| crystal | space group | case | method | mean atomic volume [Å³/atom] | experiment |
|---|---|---|---|---|---|
| Pb4S2SeTe | P4mm | +1.5% uniaxial strain along [100] | PET-OMAD-S (machine-learned potential) | 28.7 | - |
| Ru2CoAl3 | P4/mmm | - | PET-OMat-S (machine-learned potential) | 13.0 | - |
| Nd2CuO4-type La2PdO4 | - | - | r2SCAN+rVV10 | 14.7 | volume = 14.82 Å³/atom (diffraction) |
| Sr2Ge | Fm-3m | -1% uniaxial strain along [111] | LDA | 34.7 | unstrained Sr2Ge (Pnma): volume = 33.67 Å³/atom (diffraction) |
| NbVRuC | P-3m1 | - | r²SCAN | 12.6 | - |
| Al4N3P | Pm | +3% biaxial strain in the (001) plane | HISS | 12.8 | - |
| Mg2AgAlSe4 | I-42m | - | TPSS | 25.9 | - |
| strontium tetrasulfide | P2/m | - | PBEsol | 23.4 | - |
| W8NbMo | P-1 | under biaxial strain of -3% in the (001) plane | HSE12s+SOC | 15.4 | - |
| ordered Cd0.75Zn0.25Se0.25Te0.75 | R3m | - | HISS | 31.5 | - |
| Co3Ni | Pm-3m | - | N12 | 10.4 | - |
| ordered CdS0.25Se0.25Te0.5 | R3m | - | PBEsol | 30.1 | - |
| Hf2TaWC4 | Cmmm | - | PBEsol | 11.3 | - |
| Cs2ZnF5 | P4/mmm | under biaxial strain of +1% in the (001) plane | HSE06 | 22.2 | - |
| CuAl5 | Pmmm | - | EAM (force field) | 15.9 | - |
| ordered AlGaS2.5Se0.5 | C2 | - | PBEsol | 18.1 | - |
| Na3AuI2 | I4/mmm | - | PBEsol | 30.7 | - |
| hexagonal YPdAl | P-62m | - | PET-OMAD-S (machine-learned potential) | 19.4 | - |
| sphalerite-type cadmium selenide | - | - | PBEsol | 28.2 | CdSe (P63mc): volume = 28.05 Å³/atom (diffraction) |
| Ca5NbO6 | C2/m | - | r2SCAN+D3(BJ)-ATM | 12.9 | - |
| CaMgS2 | Cmcm | - | r²SCAN | 22.3 | - |
| CaZnRuSi2 | I-4m2 | - | PBEsol | 16.5 | - |
| IrPtCu2Al4 | P3m1 | - | r2SCAN+SOC | 14.5 | - |
| lead hafnate | P2_1/m | - | PBEsol | 14.7 | PbHfO3 (Pbam): volume = 13.97 Å³/atom (diffraction) |
| ordered BeHgS0.5Te1.5 | Pmm2 | under biaxial strain of -2% in the (001) plane | r²SCAN | 25.7 | - |
| Hf2N2Se | Immm | - | r²SCAN | 17.3 | - |
| CuAuF4 | C2/m | - | r2SCAN+rVV10 | 13.2 | - |
| K2HfTeO6 | Fm-3m | +1.2% uniaxial strain along [001] | PBEsol | 13.0 | - |
| Pd3Au | I4/mmm | - | MS1 | 15.2 | - |
| ordered AlP0.25As0.5Sb0.25 | I-4 | - | r2SCAN+rVV10 | 23.6 | - |
| Sn2Te3 | R-3m | - | optB88-vdW | 32.6 | - |
| Rh2SbAsSe2 | P2_1 | - | PBEsol | 18.5 | - |